Simulation summary

Calculations on neutral Vac<sub>As</sub> in Li<sub>6</sub>SbAs (space group R-3m, rhombohedral) (32-atom supercell) with AM05 (remark: doubtful: the moment doesn't fit the electron count, so bands are partly filled on this k-mesh) yield a net spin magnetisation per cell of 0.798 μB and a maximum spin magnetic moment on a single atom of 0.051 μB.

With DFT-LDA, we obtain for Sc<sub>2</sub>YLaO<sub>6</sub>(010) surface (space group Cm, monoclinic) (3.4 Å thin film) an electron affinity (EA) of 2.59 eV.

Experiment gives NiO (Fm-3m) a work function of 6.3 eV (photoemission spectroscopy). With DFT-LDA, we obtain for rock salt NiO(110) surface (4.3 Å thin film) (remark: doubtful) an E<sub>vac</sub> − E<sub>F</sub> of 5.02 eV.

Experimentally, bulk GeO2 (hexagonal, quartz type, P3121) has a band gap of 6.6 eV. Calculations on quartz-type GeO<sub>2</sub>(0001) surface (5.8 Å thin film) with HSE06@PBE yield a calculated smallest direct gap of 3.794 eV.

Calculations on Cu<sub>5</sub>Ni<sub>5</sub>La<sub>2</sub> (space group Amm2, orthorhombic) with DFT (r2SCAN) yield a DOS within ~0.4 eV of E<sub>F</sub> of 0.518 states/eV per atom.

With PBE0@PBE, we obtain for SnGeBi<sub>4</sub>Te<sub>8</sub> (space group C2/m, monoclinic) a calculated smallest direct gap of 1.182 eV.

Calculations on FeSb<sub>2</sub>(010) surface (space group Pnnm, orthorhombic) (9.6 Å thin film) with DFT (PBEsol) (remark: doubtful) yield a γ<sub>surf</sub> of 1.28 J m-2.

Calculations on a neutral H interstitial in HfZr3CN3 (space group R3m) (32-atom cell, from the pure elements) with DFT-LDA (remark: doubtful: it includes the strain energy of another functional's geometry) yield a ΔE<sub>f</sub> of 0.82 eV.

With DFT (PBEsol), we obtain for ZrHfK<sub>4</sub>F<sub>12</sub> (space group C2, monoclinic) an energy of mixing ΔE<sub>mix</sub> (reference states: K<sub>2</sub>HfF<sub>6</sub> and K<sub>2</sub>ZrF<sub>6</sub>, both in space group C2/c) of 0.003 meV per atom.

Calculations on SnGe<sub>2</sub>Te<sub>3</sub>(010) surface (space group Cm, monoclinic) (6.5 Å thin film) with DFT-LDA (remark: doubtful: it includes the strain energy of another functional's geometry) yield a γ<sub>surf</sub> of 0.48 J m-2.

In the lab, TeO2 (P41212) shows an optical gap of 3.69 eV (from a Tauc plot for an indirect gap, at room temperature, by diffuse reflectance, on a powder). With HSE06@PBE, we obtain for the (001) surface of paratellurite (TeO<sub>2</sub>) (5.6 Å thin film) a calculated E<sub>gap</sub> of 2.07 eV.

With DFT (PBEsol), we obtain for orthorhombic ZnCl<sub>2</sub>(100) surface (6.4 Å thin film) a γ<sub>surf</sub> of 0.13 J m-2.

With PBE0@PBE, we obtain for a nanosheet of ZrHf<sub>3</sub>Se<sub>8</sub> (space group C2/m, monoclinic) (N = 2 layers) an ionization energy of 6.35 eV.

Calculations on BaPbTi2O6 (space group I4mm) with DFT (r2SCAN) yield a mean atomic volume of 13.0 Å^3/atom.

With DFT (PBE), we obtain for neutral Vac<sub>Al</sub> (next to 4 As) in Al<sub>4</sub>PAs<sub>3</sub> (space group Amm2, orthorhombic) (relative to the pure elements, supercell of 64 atoms) (remark: doubtful: it includes the strain energy of another functional's geometry) a ΔE<sub>f</sub> of 3.80 eV.

With WC, we obtain for PdTiSi<sub>2</sub>(010) surface (space group Pmc2<sub>1</sub>, orthorhombic) (4.8 Å thin film) (remark: doubtful: it includes the strain energy of another functional's geometry) a γ<sub>surf</sub> of 1.53 J m-2.

Measurements on Ge (Fd-3m) find a bulk modulus of 77 GPa (298 K). With DFT (PBEsol), we obtain for simple cubic Ge (space group Pm-3m, cubic) a bulk modulus of 79 GPa.

With revPBE, we obtain for SnMgAs<sub>2</sub>(11-20) surface (space group R3m, rhombohedral) (8.6 Å thin film) a calculated E<sub>gap</sub> of 0.69 eV.

Calculations on Zn<sub>2</sub>CdMgO<sub>4</sub>(010) surface (space group Amm2, orthorhombic) (7.9 Å thin film) with DFT (PBEsol) yield a γ<sub>surf</sub> of 2.46 J m-2.

Calculations on AlIn<sub>2</sub>P<sub>2</sub>Sb(010) surface (space group Imm2, orthorhombic) (8.6 Å thin film) with DFT (r2SCAN) yield an electron affinity (EA) of 3.96 eV.

Calculations on the (100) surface of PtPdGeSi (space group Pmn21) (3.6 Å film) with DFT (PBEsol) yield an E<sub>vac</sub> − E<sub>F</sub> of 4.81 eV.

Calculations on S<sub>C</sub> (site 1 of 3) in Ti<sub>6</sub>C<sub>5</sub>N (space group C2/m, monoclinic) (sublattice concentration 1/15) with DFT (r2SCAN) yield a DOS within ~0.4 eV of E<sub>F</sub> of 0.227 states/eV per atom.

Calculations on MoRu3Cu2 (space group P-6m2) with DFT (PBEsol) yield a DOS within ~0.4 eV of E<sub>F</sub> of 1.084 states/eV per atom.

Calculations on Al<sub>4</sub>Ni<sub>2</sub>CoPt (space group P4mm, tetragonal) with SevenNet-l3i5 (machine-learned potential) yield a bulk modulus of 172 GPa.